Calculated properties

Crystal; Space group; Case; Theory; Remark; Total magnetic moment per atom [μB per atom]; experiment
FeCoPtNi; Pmmm; +0.8% uniaxial strain along [001]; GGA-PBEsol; -; 1.40; unstrained FeCoPtNi (alloy, Fm-3m): saturation moment per atom = 1.452 μB (50 K, isothermal magnetization)
hexagonal Fe5Ni; No. 187; -; GGA-PBE; doubtful; 0.38; -
trigonal VPtSe4; No. 164; on the lattice of SnPtSe4; optB88-vdW; -; 0.22; -
orthorhombic V2TaNbO8; No. 71; spins ferromagnetic; r²SCAN; -; 0.33; -
orthorhombic Ti3VO8; No. 65; +2.4% biaxial strain in the (001) plane, other dimensions held; GGA-PBEsol; -; 0.08; -
rhodochrosite (MnCO3); R-3c; -; r²SCAN; -; 0.00; -
FeAl2B6; C2/m; -; PW91; -; 0.24; -
LiBVO4; Pnma; -; PBE+U; -; 0.14; -
ScV3As5; P-62m; -; GGA-PBEsol; -; 0.30; -
tetragonal Ti2CoAl; No. 123; -; GGA-PBE; -; 0.14; -
orthorhombic Co3Pt3Al2; No. 69; spins ferromagnetic; LDA; -; 0.54; -
FeSb; Cmcm; -; PW91; -; 0.00; -